compound & space group & case & method & V/N [Å³/atom] & expt. \\
\hline
orthorhombic monobasic potassium phosphate & Fdd2 & - & HSE & 12.6 & volume 11.85 Å³/atom (diffraction) \\
orthorhombic LS2 & I222 & - & r²SCAN & 11.0 & Li2Si2O5 (Ccc2): volume 11.23 Å³/atom (293 K, diffraction) \\
monoclinic LiH$_5$TeO$_6$ & Pc & - & r2SCAN+rVV10 & 8.2 & - \\
rhombohedral LaAc$_3$Te$_6$ & R$\bar{3}$c & - & r2SCAN+rVV10 & 36.7 & - \\
rhombohedral Cs$_2$Ge$_2$O$_3$ & R$\bar{3}$m & - & r2SCAN+rVV10 & 23.0 & - \\
rhombohedral MgVN$_2$ & R$\bar{3}$m & - & r²SCAN & 9.2 & - \\
Fe4O5F & P1 & - & r2SCAN+U & 10.5 & - \\
monoclinic RbCr$_2$F$_6$ & C2/m & - & r2SCAN+U & 15.5 & - \\
orthorhombic K$_2$Ni$_3$S$_4$ & Fddd & - & GGA-PBE & 21.7 & volume 20.80 Å³/atom (diffraction) \\
Ni2CrCl6 & Pnnm & - & r2SCAN+U+rVV10 & 19.9 & - \\
hexagonal LuMn$_6$Sn$_6$ & P6/mmm & - & r²SCAN & 19.0 & - \\
orthorhombic NaMn$_2$F$_6$ & Pmn2$_1$ & - & r²SCAN & 13.0 & - \\
orthorhombic magnesium dioxide & Imm2 & non-spin-polarized & r2SCAN+rVV10 & 10.2 & - \\
Co2PdNb4Se12 & C2/m & - & r2SCAN+rVV10 & 21.3 & - \\
GdAuPb & F-43m & - & GGA-PBE & 27.5 & volume 25.91 Å³/atom (diffraction) \\
cubic Na$_4$Pd$_9$Sn$_3$ & Pm$\bar{3}$m & - & r²SCAN & 17.3 & - \\
TaNb6C & Cm & - & r2SCAN+rVV10 & 16.5 & - \\
HgZnF4 & I41/a & - & r2SCAN+rVV10 & 12.8 & - \\
rhombohedral LaAg$_4$Sb$_2$ & R$\bar{3}$m & non-spin-polarized & r²SCAN & 22.8 & - \\
tetragonal CsHgPb & I$\bar{4}$ & - & r²SCAN & 46.0 & - \\
monoclinic ThTeCl$_2$ & C2/m & - & r2SCAN+rVV10 & 30.8 & - \\
rhombohedral Ac$_3$BN$_4$ & R$\bar{3}$c & - & r2SCANh & 16.9 & - \\
monoclinic Pd$_3$Se$_3$SCl$_2$ & Cm & - & r2SCAN+rVV10 & 21.2 & - \\
Na2MnOsO6 & P21/c & - & r²SCAN & 10.2 & - \\
tetragonal Dy$_2$O$_2$IBr & P4mm & - & rev-vdW-DF2 & 21.8 & - \\
monoclinic VS$_2$Br$_2$ & C2/m & - & r2SCAN+rVV10 & 23.6 & - \\
trigonal SrZn$_2$As$_2$ & P$\bar{3}$m1 & - & r2SCANh & 22.3 & - \\
BaCrIr5P2 & P4/mmm & - & r²SCAN & 17.0 & - \\
rhombohedral Co$_2$NiCu$_2$ & R$\bar{3}$m & - & r²SCAN & 11.0 & - \\
tetragonal NbRhPd$_2$ & P4/mmm & - & r²SCAN & 15.0 & - \\
monoclinic zinc hexathiohypodiphosphate & C2/m & - & r²SCAN & 20.8 & - \\
K2NiMnCl6 & P4/mmm & - & r2SCAN+U & 23.9 & - \\